orthorhombic WMo2ReS8 [Pmm2], +1.5% uniaxial strain along [001]
functional: PBE+D3(BJ)
calculated energy gap: 0.00 eV

monoclinic GeSi3O8 [C2], -1% uniaxial strain along [010]
functional: GLLB-SC
calculated energy gap: 8.30 eV

trigonal In2Ga2SSe3 [P3m1]
functional: HSEsol
calculated energy gap: 1.14 eV

Ni4N [Pm-3m], -1% biaxial strain in the (110) plane
functional: DFT (LDA)
calculated energy gap: 0.00 eV

PbSnSSe [P21/m]
functional: HSE03
remark: doubtful: the step to a band edge, which was taken from another method's bands, may not hold here
calculated energy gap: 0.00 eV

WMoSe4 [P-3m1], at 3 GPa
functional: HSE06@PBE
calculated energy gap: 1.11 eV
measured: Mo0.5W0.5Se2 (monolayer, P63/mmc): optical gap 1.57 eV (monolayer, 300 K, photoluminescence)

GeBiSbSe4, free-standing 2D crystal
functional: optB88-vdW
remark: doubtful: the gap is so narrow that the bands may be crossed or inverted
calculated energy gap: 0.03 eV

Cd4SSeTe2 [P3m1], +2% uniaxial strain along [0001], other dimensions held
functional: WC
calculated energy gap: 0.00 eV

monoclinic ZrPdSe4 [P2/m]
functional: hybrid DFT (HSE06)
calculated energy gap: 0.00 eV

orthorhombic GeHf3O8 [Pmmm]
functional: HSE06@PBE
calculated energy gap: 3.13 eV

rhombohedral GaScO3 [R32]
functional: GW (G₀W₀@PBE)
calculated energy gap: 5.69 eV

HfTiO4 [P-4m2]
functional: GW (G₀W₀@PBE)
calculated energy gap: 3.91 eV
measured: HfTiO4 (orthorhombic, Pbcn): optical gap 3.42 eV (film, annealed, indirect allowed transition, XPS Hf:Ti 0.38:0.62, optical absorption)

orthorhombic Ge2BiSb3S8 [C222]
functional: DFT-PBE
calculated energy gap: 0.00 eV

rhombohedral Mg2ZrGeO6 [R3]
functional: DFT-PBE
calculated energy gap: 3.83 eV

Hf3TiS8, free-standing 2D crystal, -1% biaxial strain in its plane
functional: HSE06+D3(BJ)
calculated energy gap: 1.33 eV

half-Heusler LiMgP [F-43m]
functional: HSE06@PBE
calculated energy gap: 2.20 eV
measured: band gap 2.43 eV (optical)

orthorhombic Mn2Ni2N [Cmmm]
functional: WC
calculated energy gap: 0.00 eV

trigonal ScInN2 [P3m1]
functional: DFT (r2SCAN)
calculated energy gap: 1.83 eV

trigonal Cd3HgZn2Te6 [P3m1]
functional: optB88-vdW
calculated energy gap: 0.27 eV

orthorhombic Pb8SSe7 [Pmmm]
functional: hybrid DFT (HSE06)
calculated energy gap: 0.83 eV

monoclinic PtPdSe4 [P21/c], -2% uniaxial strain along [001]
functional: HSEsol
calculated energy gap: 0.98 eV

Cu3Au-type HfIr3
functional: SCAN
calculated energy gap: 0.00 eV

tetragonal Sr2ZnN2 [I4/mmm], -1% biaxial strain in the (001) plane
functional: HSE06@PBE
calculated energy gap: 1.74 eV

orthorhombic Pb2LaNbO6 [Pmm2], -3% uniaxial strain along [001]
functional: DFT (r2SCAN)
calculated energy gap: 2.14 eV